Sn$_2$Au$_2$Ba (I4/mmm, tetragonal); SOGGA (remark: without LO-TO splitting); highest zone-center phonon frequency 147 cm⁻¹
BeZn3Te4 (P-43m), +1.5% biaxial strain in the (111) plane, other dimensions held; PBEsol+D3(BJ) (remark: without LO-TO splitting); highest zone-center phonon frequency 438 cm⁻¹
AlBN$_2$ (P$\bar{4}$m2, tetragonal), ε$_{biax}$ = -0.75% in the (110) plane; PET-MAD-S 1.6 (machine-learned potential) (remark: without LO-TO splitting); highest zone-center phonon frequency 970 cm⁻¹
Ti (P6/mmm), +2.4% uniaxial strain along [1-100], other dimensions held; HSE06 hybrid DFT (remark: without LO-TO splitting); highest zone-center phonon frequency 246 cm⁻¹
Ru$_2$LiSi (Fm$\bar{3}$m, cubic), at the lattice parameters of LiCo$_2$Si; HISS (remark: without LO-TO splitting); highest zone-center phonon frequency 671 cm⁻¹
SnMgPb$_2$Te$_4$ (R3m, rhombohedral), +2% biaxial strain in (11$\bar{2}$0), no Poisson relaxation; DFT (PBEsol) (remark: without LO-TO splitting); highest zone-center phonon frequency 190 cm⁻¹
Be$_4$Mg$_2$S$_3$Se$_3$ (P3m1, trigonal); r2SCAN meta-GGA (remark: without LO-TO splitting); highest zone-center phonon frequency 630 cm⁻¹
HgCdBeSe$_3$ (P3m1, trigonal); DFT (PBEsol) (remark: without LO-TO splitting); highest zone-center phonon frequency 518 cm⁻¹
AgNa$_2$I$_3$ (Immm, orthorhombic); r2SCAN meta-GGA (remark: without LO-TO splitting); highest zone-center phonon frequency 140 cm⁻¹
Mg2ZrO4 (Imma); PET-OMAD-S (machine-learned potential) (remark: without LO-TO splitting); highest zone-center phonon frequency 653 cm⁻¹
Pb2Zn2Se3Te (R3m); r2SCAN meta-GGA (remark: without LO-TO splitting); highest zone-center phonon frequency 202 cm⁻¹
CsKCaH4 (I4mm); PBEsol+D3(BJ) (remark: without LO-TO splitting); highest zone-center phonon frequency 1239 cm⁻¹
AgIn2AsSe2 (I-4m2); optB88-vdW (remark: without LO-TO splitting); highest zone-center phonon frequency 209 cm⁻¹
CdAs$_2$ (I4$_1$22, tetragonal), -2.25% uniaxial deformation along [110], cell otherwise fixed; r2SCAN meta-GGA (remark: without LO-TO splitting); highest zone-center phonon frequency 259 cm⁻¹
Pb$_2$Mn (I4/mcm, tetragonal), +4.5% [110]/[001] shear strain; DFT (PBEsol) (remark: without LO-TO splitting); highest zone-center phonon frequency 163 cm⁻¹
In3PAs2 (I4/mmm); MACE-MPA-0 (machine-learned potential) (remark: without LO-TO splitting); highest zone-center phonon frequency 210 cm⁻¹
BaCuGa (P4/nmm); MACE-MPA-0 (machine-learned potential) (remark: without LO-TO splitting); highest zone-center phonon frequency 165 cm⁻¹
Al$_4$InP$_4$As (R3m, rhombohedral), under uniaxial strain of -2% in the [1$\bar{1}$00] direction; DFT (PBEsol) (remark: without LO-TO splitting); highest zone-center phonon frequency 463 cm⁻¹
zinc-blende HgTe, +2% uniaxial deformation along [111], cell otherwise fixed; SG4 (remark: without LO-TO splitting); highest zone-center phonon frequency 105 cm⁻¹ [expt.: HgTe (zinc blende, F-43m): highest zone-centre phonon = 116 cm⁻¹ (film, 1.5 K, resonant Raman scattering)]
PdAg$_2$S$_2$ (Cmc2$_1$, orthorhombic), at the lattice parameters of Na$_2$PdS$_2$; SevenNet-l3i5 (machine-learned potential) (remark: without LO-TO splitting); highest zone-center phonon frequency 304 cm⁻¹
FeLiF$_6$ (R$\bar{3}$, rhombohedral), +5.4% [0001]/[11$\bar{2}$0] shear strain; LDA+U (remark: doubtful: it relaxed to a cell whose proportions differ from the given one's by over 8%; without LO-TO splitting); highest zone-center phonon frequency 689 cm⁻¹
4H hexagonal Ag, ε$_{biax}$ = -1% in the (0001) plane; optB88-vdW (remark: without LO-TO splitting); highest zone-center phonon frequency 182 cm⁻¹
ZnMg$_2$O$_3$ (P4/nmm, tetragonal), under uniaxial strain of -1.5% in the [100] direction; DFT (PBEsol) (remark: without LO-TO splitting); highest zone-center phonon frequency 628 cm⁻¹
Sc$_2$Sr$_3$O$_5$Se (P4/mmm, tetragonal); N12 (remark: without LO-TO splitting); highest zone-center phonon frequency 739 cm⁻¹
ZnAgBaAs$_2$ (I$\bar{4}$m2, tetragonal); DFT (PBEsol) (remark: without LO-TO splitting); highest zone-center phonon frequency 171 cm⁻¹
YLaCd$_4$ (F$\bar{4}$3m, cubic); HSE03 (remark: without LO-TO splitting); highest zone-center phonon frequency 170 cm⁻¹
Cd$_3$BeS$_4$ (P$\bar{4}$3m, cubic), ε$_{biax}$ = -0.5% in the (001) plane; r2SCAN meta-GGA (remark: without LO-TO splitting); highest zone-center phonon frequency 458 cm⁻¹
CuTi$_5$ (Cmmm, orthorhombic); r2SCAN meta-GGA (remark: without LO-TO splitting); highest zone-center phonon frequency 268 cm⁻¹
V$_5$Nb (P$\bar{3}$m1, trigonal); DFT (PBEsol) (remark: without LO-TO splitting); highest zone-center phonon frequency 271 cm⁻¹
GaPt$_2$Sc (P6$_3$/mmc, hexagonal); DFT (PBEsol) (remark: without LO-TO splitting); highest zone-center phonon frequency 222 cm⁻¹
PbCl$_4$ (C2/c, monoclinic), pressurized to 3 GPa; LDA+SOC (remark: without LO-TO splitting); highest zone-center phonon frequency 342 cm⁻¹
Tl$_3$NaBr$_4$ (Cmmm, orthorhombic), under uniaxial strain of +2% in the [010] direction; r2SCAN meta-GGA (remark: without LO-TO splitting); highest zone-center phonon frequency 116 cm⁻¹